Q: What does LDA give for ZrTiSi2 (#31)?
A: The density of electronic states g(E) within roughly 0.2 eV on either side of the Fermi level is 0.308 states/eV per atom.

Task: estimate the r2SCAN result for a (110)-oriented ZrSiO4 surface (#216) (8.8 Å thick film) (remark: doubtful: it includes the strain energy of another functional's geometry).
Answer: surface energy σ 1.55 J m-2

Q: What does SevenNet-l3i5 (machine-learned potential) give for a neutral Zn vacancy in ZnSiN2 (P3m1) (under -0.75% of biaxial strain in the (0001) plane (on the ordered crystal's own axes), 36-atom cell, from the pure elements)?
A: The E_form is 2.95 eV.

Q: What does PBE+D3 give for the neutral antimony vacancy (site 2 of 3) in La2AgCuSb4 (#115) (vs. pure elements, 32 atoms/cell) (remark: doubtful: it includes the strain energy of another functional's geometry)?
A: The E_form is 1.41 eV.

Q: What does PBE give for Al3GaAs4 (P-43m)?
A: The electron band mass is 0.14 m_0.

Q: What does PBEsol give for calcium on the sodium site in sulphohalite (Na6S2O8FCl) (sublattice concentration 1/12)?
A: The lattice parameter a is 10.17 angstrom, the mean distance between the dopant and its 5 nearest neighbours is 2.367 angstrom and the relative change in mean atomic volume is 2.199 %.

Task: estimate the PBE0@PBE result for the (010) surface of Zn2SSe (Cm) (3.9 Å film).
Answer: calculated Eg^dir 4.758 eV

Task: estimate the PBEsol result for Ta2Nb3CN4 (I4/mmm).
Answer: formation energy per atom -1.03 eV atom⁻¹

Task: estimate the PBE result for I substituting for Se in Cu2ZnSnSe4 (I-42m) (1 in 20) (remark: doubtful).
Answer: substitution energy 0.52 eV

Q: What does PBEsol give for a neutral nitrogen interstitial in HfTiMo2Si4 (#6) (vs. pure elements, 32 atoms/cell)?
A: The E_form is 0.20 eV.

Q: What does PBE give for a two-dimensional (2D) nanosheet of Bi2SeTe2?
A: The CBM depth below vacuum is 3.76 eV.

Q: What does MACE-MPA-0 (machine-learned potential) give for ZnTe (#186)?
A: The formation energy per atom is -0.50 eV atom⁻¹.
As measured, ZnTe (F-43m) has a formation enthalpy of -30 kcal/mol (298 K).

Task: estimate the PBE result for CaNiGeH (#129).
Answer: density of electronic states g(E) within roughly 0.2 eV on either side of the Fermi level 0.356 states/eV per atom

Task: estimate the PBEsol result for MgZn3O4 (#156).
Answer: calculated largest spacing between adjacent energy levels near the Fermi level 1.076 eV and calculated electronic gap between occupied and empty levels 1.076 eV
Experimentally, Mg0.25Zn0.75O (alloy, wurtzite, P63mc) has a band gap of 3.8 eV (film, 300 K, optical absorption).

Q: What does r2SCAN give for the (100) surface of Cd2SSe (P4/nmm) (8.0 Å film)?
A: The CBM depth below vacuum is 4.48 eV.

Task: estimate the PET-OMAD-S+D3(BJ) (machine-learned potential) result for Sb2STe2 (R3m).
Answer: formation energy per atom -0.17 eV atom⁻¹